First-principles data

We ran PBE+D3(BJ) on ordered In0.5Ga0.5Se0.75Te0.25 (space group P3m1, No. 156) and found that its mean atomic volume is 28.1 A^3/atom.

We ran SevenNet-l3i5 (machine-learned potential) on M'-YTaO4 (P = 5 GPa) and found that its mean atomic volume is 12.2 A^3/atom. Experiment gives YTaO4 (P2/c) at ambient pressure a volume of 12.22 Å³/atom (diffraction).

When the niobium phosphide NbP (space group P6_3/mmc, No. 194) is calculated with DFT-PBEsol, the mean atomic volume is 18.9 A^3/atom.

We ran DFT-PBEsol on ordered Hf0.5Zr0.5GeO4 (space group I-4, No. 82) (under biaxial strain of +2.25% in the (100) plane) and found that its mean atomic volume is 10.6 A^3/atom.

When the vanadium selenide VSe (space group Fm-3m, No. 225) (initially R-3m) is calculated with DFT-PBEsol (remark: not the ground state), the mean atomic volume is 17.7 A^3/atom. Experimentally, VSe (P63/mmc) has a volume of 16.59 Å³/atom (diffraction).

We ran GFN1-xTB (tight binding) on zinc-blende InAs (space group F-43m) and found that its mean atomic volume is 28.2 A^3/atom. As measured, it has a volume of 27.79 Å³/atom (diffraction).

When the potassium palladium oxide KPd2O3 (space group R-3m, No. 166) is calculated with MACE-MPA-0 (machine-learned potential), the mean atomic volume is 17.4 A^3/atom. Experimentally, it has a volume of 16.66 Å³/atom (293 K, diffraction).

We ran PET-MAD-S 1.6 (machine-learned potential) on SiO2 (space group Ima2, No. 46) (ε_[100] = +1.5%, uniaxial) and found that its mean atomic volume is 17.8 A^3/atom. Experiment gives unstrained SiO2 (P3221) a volume of 12.56 Å³/atom (diffraction).

We ran PET-MAD-S 1.6+D3(BJ) (machine-learned potential) on zinc-blende GaSb (space group F-43m) (+1% biaxial strain in the (001) plane) and found that its mean atomic volume is 28.7 A^3/atom.

When BaSrMo2O6 (space group P4/mmm) is calculated with DFT-PBEsol, the mean atomic volume is 12.7 A^3/atom.

When Cs2PtAuO6 (space group Fm-3m) (at 20 GPa) is calculated with PET-OMat-S (machine-learned potential), the mean atomic volume is 13.1 A^3/atom.

We ran GFN1-xTB (tight binding) on TaMo3S8 (space group P-6m2) (+1.5% uniaxial strain along [0001]) (remark: doubtful: it relaxed to a cell whose proportions differ from the given one's by over 8%) and found that its mean atomic volume is 17.9 A^3/atom.

When α-GaN (under biaxial strain of +1.5% in the (11-20) plane) is calculated with GFN1-xTB (tight binding), the mean atomic volume is 13.2 A^3/atom. Experimentally, unstrained GaN (P63mc) has a volume of 11.52 Å³/atom (diffraction).

We ran DFT-PBEsol on the iron boride FeB2 (space group Pnma, No. 62) (under biaxial strain of -2% in the (010) plane) and found that its mean atomic volume is 6.8 A^3/atom. In the lab, unstrained FeB2 (P6/mmm) shows a volume of 8.12 Å³/atom (diffraction).

We ran PET-OMat-S (machine-learned potential) on Ga3Al3N3As2P (space group P31m, No. 157) (under biaxial strain of -3.6% in the (0001) plane) and found that its mean atomic volume is 15.8 A^3/atom.

When the gadolinium aluminum oxide GdAlO3 (space group P3m1, No. 156) is calculated with r2SCAN+rVV10, the mean atomic volume is 12.3 A^3/atom. Experiment gives GdAlO3 (Pnma) a volume of 10.38 Å³/atom (295 K, diffraction).

When intermetallic W6Mo (space group R-3, No. 148) (under biaxial strain of +4.5% in the (0001) plane) is calculated with GFN1-xTB (tight binding), the mean atomic volume is 18.4 A^3/atom.

When the potassium lanthanum titanium oxide KLaTi2O6 (space group P4/mmm, No. 123) (ε_[100] = +1.5%, uniaxial) is calculated with PET-OMat-S (machine-learned potential), the mean atomic volume is 12.3 A^3/atom.

When intermetallic AlCu (space group Pm-3m, No. 221) is calculated with DFT-PBE, the mean atomic volume is 13.4 A^3/atom. Experimentally, AlCu (C2/m) has a volume of 14.03 Å³/atom (diffraction).

When intermetallic NbW (space group Cmmm, No. 65) (ε_[010] = -0.75%, uniaxial) is calculated with PET-OMat-S (machine-learned potential), the mean atomic volume is 17.1 A^3/atom.

When intermetallic TiCoCu2 (space group P4mm, No. 99) is calculated with PET-OMAD-S (machine-learned potential), the mean atomic volume is 12.1 A^3/atom.

We ran DFT-r2SCAN on intermetallic Ag3In4 (space group I4/mmm, No. 139) (ε_[001] = -1.5%, uniaxial) and found that its mean atomic volume is 21.9 A^3/atom.

We ran DFT (LDA) on GeSiCSn (space group Cm, No. 8) and found that its mean atomic volume is 17.5 A^3/atom.

When TiSiO4 (space group Cc) is calculated with PBE+U, the mean atomic volume is 19.6 A^3/atom.